How well do first-principles methods describe KYP4O12 (P21)?

Volume. Calculations give 13.14 Å³/atom with DFT-r2SCAN. In the lab it is 13.05 Å³/atom (298 K, diffraction).